Calculated properties

[PBE0] chalcopyrite MgSiAs2 [I-42d]: calculated smallest direct gap = 2.406 eV; vs observed: optical gap 1.83 eV (at an unstated temperature)
[PBE+D3(BJ)] Na2SrSnO4 [P-6m2], +0.8% uniaxial strain along [0001]: calculated smallest direct gap = 1.139 eV